| Compound | Symmetry | Theory | Result | experiment |
|---|---|---|---|---|
| monoclinic Ba$_3$MnMo$_2$O$_9$ | C2, #5 | r2SCAN+U | number of electrons in occupied 5p states per Ba atom 5.9; centroid of the occupied Ba 5p PDOS (E$_{VBM}$ = 0) -12.20 eV; number of electrons in occupied 3d states per Mn atom 5.2; centroid of the occupied Mn 3d PDOS (E$_{VBM}$ = 0) -2.88 eV; number of electrons in occupied 4d states per Mo atom 3.5; centroid of the occupied Mo 4d PDOS (E$_{VBM}$ = 0) -4.98 eV | - |
| cubic MgAgZn$_4$ | F-43m, #216 | r2SCAN | EFG tensor eigenvalue V$_{zz}$ for Mg 0.00 ×10²¹ V/m²; EFG tensor eigenvalue V$_{zz}$ for Ag 0.00 ×10²¹ V/m²; EFG tensor eigenvalue V$_{zz}$ for Zn -2.83 ×10²¹ V/m²; η$_Q$(Zn) 0.00; Zn NQCC (absolute value) 8.34 MHz; frequency of the uppermost Zn NQR line 2.50 MHz | - |
| tetragonal Sr$_2$CrZrO$_6$ | I4/m, #87 | r2SCAN+U | mean Bader charge on strontium atoms 1.62 e; mean Bader charge on chromium atoms 2.12 e; mean Bader charge on zirconium atoms 2.60 e; mean Bader charge on oxygen atoms -1.33 e | - |
| CsCl-type ammonium fluoride | - | r2SCAN+rVV10 | volume per atom 5.7 Å³/atom | NH4F (P63mc): volume 10.17 Å³/atom (diffraction) |
| triclinic Co$_3$Cr$_4$(PO$_4$)$_6$ | P-1, #2 | r2SCAN+U | mean Bader charge on cobalt atoms 1.48 e; mean Bader charge on chromium atoms 1.99 e; mean Bader charge on phosphorus atoms 3.89 e; mean Bader charge on oxygen atoms -1.49 e | - |
| Y2MgFe | P4/mmm | r2SCAN | mean Bader charge on yttrium atoms 1.19 e; mean Bader charge on magnesium atoms -0.52 e; mean Bader charge on iron atoms -1.87 e | - |
| monoclinic K$_3$Zr(SO$_4$)F$_5$·H$_2$O | P2$_1$/c, #14 | r2SCAN | ΔH$_f$ -2.61 eV/atom | - |
| monoclinic EuGe$_2$I$_6$ | C2/m, #12 | r2SCAN+rVV10 | magnetic moment at the Eu site 6.91 μ_B | - |